* palmierite-type barium orthovanadate: r²SCANh total (electronic + ionic) dielectric constant 18.6 [expt.: static permittivity = 11.3 (polycrystal, microwave dielectric measurement)]
* stannite AZTS: HSE06 total (electronic + ionic) dielectric constant 8.8
* HgGa2Se2 (R-3m): r²SCAN+D4 total (electronic + ionic) dielectric constant 8.9
* Zn2Sn2AsP3 (C2): r²SCAN total (electronic + ionic) dielectric constant 13.4
* Zn3ScMo2O8 (P-1): r²SCAN+U, with HSE06's ε∞ total (electronic + ionic) dielectric constant 14.2
* La4Ti5Te3O24 (P1): r²SCANh total (electronic + ionic) dielectric constant 22.2
* ScSbS3 (P21/m): r²SCAN+rVV10 total (electronic + ionic) dielectric constant 18.6
* chalcopyrite silver aluminium telluride: HSEsol total (electronic + ionic) dielectric constant 9.0
* ScSbTe3 (R3m): r²SCAN+rVV10 total (electronic + ionic) dielectric constant 44.0
* magnesium metaborate (MgB2O4) (C2/c): LDA total (electronic + ionic) dielectric constant 7.8
* CdZnSi2P4 (I-4): r²SCAN total (electronic + ionic) dielectric constant 11.8
* Ga4SnSb2Se (I-42m): r²SCAN+rVV10 total (electronic + ionic) dielectric constant 18.1
* BaSrO2 (R-3m): r²SCANh total (electronic + ionic) dielectric constant 26.9
* La2O2(O2) (C2/m): r²SCANh total (electronic + ionic) dielectric constant 15.0
* Zn(N3)2 (C2): r²SCANh total (electronic + ionic) dielectric constant 4.9
* HgGe(PO4)2 (C2/m): HSE06 total (electronic + ionic) dielectric constant 7.1
* zinc manganese oxide (Zn3Mn9O16) (P-4m2): r²SCAN, with HSE06's ε∞ total (electronic + ionic) dielectric constant 11.2
* SiTeS (P2_1/c): r²SCAN+rVV10 total (electronic + ionic) dielectric constant 7.0
* ZnNi9O10 (P-1): r²SCAN+U, with HSE06's ε∞ total (electronic + ionic) dielectric constant 12.5
* Sc2GeTe4 (R-3m): r²SCANh total (electronic + ionic) dielectric constant 112.9
* SrTa2O6 (Pnma): r²SCANh total (electronic + ionic) dielectric constant 45.1 [expt.: SrTa2O6 (phase not stated): static permittivity = 110]
* yttrium scandium nitride (YScN2) (R-3m): r²SCANh total (electronic + ionic) dielectric constant 56.1
* Sc2TiO5 (Amm2): r²SCAN total (electronic + ionic) dielectric constant 19.2
* Mg2GaSbO6 (R3): r²SCAN total (electronic + ionic) dielectric constant 10.1